Simulation summary

LaScNi2Si2, (11-20) slab, about 8 Å thick (on the ordered crystal's own axes), with Y for the outermost La; r²SCAN; computed energy gap 0.00 eV
Ni4Au3 [I4/mmm, tetragonal], (100) surface plane, 5.5 Å film; r²SCAN; computed energy gap 0.00 eV
RhPt [I41/amd, tetragonal], (110) surface plane, 9.5 Å film; HSE12s; computed energy gap 0.00 eV
VRu3 [P63/mmc], (10-10) surface, 9.3 Å film; HISS; computed energy gap 0.00 eV
BaSrGe3 [Cmcm], (001) surface, 6.3 Å film; r²SCAN+SOC; computed energy gap 0.00 eV
GaAl4N5 [Immm], (001) surface, 14.4 Å film; HISS; computed energy gap 2.93 eV
orthorhombic silver indium diselenide, (010) surface plane, 17.1 Å film; optB86b-vdW; computed energy gap 0.63 eV [experiment: bulk AgInSe2 (chalcopyrite, I-42d): band gap 1.22 eV (13 K, optical absorption)]
VCoAs [Pnma, orthorhombic]; PBEsol+SOC; computed energy gap 0.00 eV